hexagonal C4LuRu6Y (space group P6/mmm, #191) / TPSS / DOS within ~0.4 eV of E_F: 0.443 states/eV per atom
rutile O2W (space group P42/mnm, #136), +1.6% (001) biaxial strain, out-of-plane dimension fixed / DFT (PBEsol) / DOS within ~0.2 eV of E_F: 0.289 states/eV per atom / total energy per atom referenced to zero strain: 12.99 meV/atom / half-trace of the in-plane stress tensor (compression negative): 11.84 GPa
PbSrTi2O6 (space group Fm-3m), -1% uniaxial strain along [001] / r2SCAN meta-GGA / density: 6.702 g/cm³ / average nearest-neighbor distance: 2.118 Å / shortest Sr–X distance (X in the first shell): 2.767 Å / longest Sr bond length in the first coordination shell: 2.784 Å / mean lateral strain ε_lat: 0.267 %
rhombohedral AlAsBiIn (space group R3m, #160) / SevenNet-l3i5 (machine-learned potential) (remark: without LO-TO splitting) / highest optical phonon frequency at Γ: 286 cm-1
Fe4C (space group Pm-3m), spins alternating (111) planes / DFT-LDA (remark: doubtful) / magnetization M: 0.00 Bohr magnetons per atom
InGaP2 (space group P3m1), -1% uniaxial strain along [0001] / CHGNet 0.3.0 (machine-learned potential) / volume: 23.1 Å³ per atom
B2AlP2As (space group P3m1), -1.2% uniaxial strain along [0001] / PBE+D3 (remark: without LO-TO splitting) / highest optical phonon frequency at Γ: 769 cm-1
orthorhombic As2Nb5P4Ta (space group Imm2, #44), (001)-plane biaxial strain: -0.5% / SevenNet-l3i5 (machine-learned potential) / volume: 16.7 Å³ per atom
tetragonal SbSn (space group P4/mmm, #123), uniaxial strain ε = +1.5% along [110] / DFT (PBE) / DOS within ~0.2 eV of E_F: 0.567 states/eV per atom / total energy per atom referenced to zero strain: 0.354 meV/atom / uniaxial stress (+ tensile, − compressive): 0.190 GPa
orthorhombic O5V2 (space group Pmmn, #59), (100)-plane biaxial strain: -1.5% / DFT (PBE) / harmonic mean of the directional hole effective masses: 2.951 mₑ / total energy per atom referenced to zero strain: 1.891 meV/atom / half-trace of the in-plane stress tensor (compression negative): -1.467 GPa
tetragonal Pb5SSeTe3 (space group I4mm, #107), ε = +1.6% along [001], all other strain components zero / DFT (PBE) / total energy per atom referenced to zero strain: 1.135 meV/atom / uniaxial stress (+ tensile, − compressive): 0.647 GPa
CrSi2 (space group P6422), -1.5% biaxial strain in the (0001) plane / DFT-LDA (remark: without LO-TO splitting) / highest optical phonon frequency at Γ: 501 cm-1; vs expt.: unstrained CrSi2 (P6422): highest zone-centre phonon 456 cm⁻¹ (single crystal, 295 K, circularly polarised Raman)
rocksalt InSb (space group Fm-3m, #225) / DFT (PBE) / bulk modulus: 48 GPa; vs expt.: InSb (zincblende, F-43m): bulk modulus 47 GPa
Ni6Ag2BiSb (space group Pmm2) / SCAN (remark: doubtful: it includes the strain energy of another functional's geometry) / formation energy from the elements: 0.29 eV per atom
cubic CdMg3 (space group Pm-3m, #221) / PBE+U / theoretical band gap: 0.00 eV
orthorhombic As2MnO10V2 (space group Fdd2, #43) / PBE+U / volume: 12.2 Å³ per atom
2H-SSeW (space group P63mc, #186) / PBE+D3(BJ) / volume: 18.6 Å³ per atom
wurtzite GeSi, (0001)-plane biaxial strain: +3.6% / vdW-DF-cx / total energy per atom referenced to zero strain: 31.28 meV/atom / half-trace of the in-plane stress tensor (compression negative): 5.867 GPa
hexagonal BGaNP (space group P-6m2, #187) / PBE+D3(BJ) / density: 3.502 g/cm³ / average nearest-neighbor distance: 1.847 Å / unit-cell edge length a: 3.199 Å / average nearest-neighbor distance at the 3-coordinate Ga site: 1.847 Å
LuAgSeTe (space group R3m) / PBE+D3(BJ) / volume: 24.8 Å³ per atom
rhombohedral C8Si7Sn (space group R3m, #160), ε = -1.5% along [0001], all other strain components zero / DFT (PBE) / total energy per atom referenced to zero strain: 4.026 meV/atom / uniaxial stress (+ tensile, − compressive): -7.673 GPa
Ga2CO (space group P-6m2) / DFT (PBEsol) / formation energy from the elements: -0.40 eV per atom
MoO6W, freestanding sheet, +2% in-plane uniaxial strain perpendicular to the shortest lattice vector, other dimensions fixed / DFT (PBE) / average nearest-neighbor distance: 1.783 Å / separation of the outermost nuclei along the surface normal: 6.381 Å / shortest O–X distance (X in the first shell): 1.680 Å / longest O bond length in the first coordination shell: 2.131 Å
tetragonal SeSiZr (space group P4/nmm, #129) / MACE-MPA-0 (machine-learned potential) / bulk modulus: 95 GPa; vs expt.: bulk modulus 80 GPa (tetragonal P4/nmm, 298 K, Birch-Murnaghan fit, B0' = 16, high-pressure synchrotron XRD)
rhombohedral Bi2O6PbSn (space group R-3, #148) / LAK / CBM effective mass: 0.62 mₑ
MgSiO3 (space group Imm2), started as Cm / PBE+D3 / energy difference ΔE with respect to the Imm2 phase: 0.00 meV/atom
orthorhombic MgO6Sc2Sn (space group Imm2, #44) / DFT (PBEsol) / harmonic mean of the directional hole effective masses: 1.169 mₑ
Cu6AlSn (space group Pmm2) / DFT (PBEsol) / formation energy from the elements: -0.10 eV per atom
monoclinic FeO6Sn2W (space group C2/m, #12) / r2SCAN meta-GGA / magnetization M: 0.00 Bohr magnetons per atom
Heusler MnNi2Ge (space group Fm-3m), at 10 GPa / DFT-LDA / DOS within ~0.2 eV of E_F: 0.665 states/eV per atom / mean carrier speed at the Fermi energy: 3.849 10⁵ m/s / electron spin polarization in an energy window around E_F: -26.05 % / maximum local spin moment: 2.978 μ_B
BCT-OZn, uniaxial strain ε = -2.25% along [100] / vdW-DF2 / total energy per atom referenced to zero strain: 1.725 meV/atom / uniaxial stress (+ tensile, − compressive): -1.559 GPa
tetragonal Al2NbRu4Ti (space group P4/mmm, #123), +2% (001) biaxial strain, out-of-plane dimension fixed / vdW-DF / DOS within ~0.2 eV of E_F: 0.682 states/eV per atom / total energy per atom referenced to zero strain: 16.67 meV/atom / half-trace of the in-plane stress tensor (compression negative): 8.350 GPa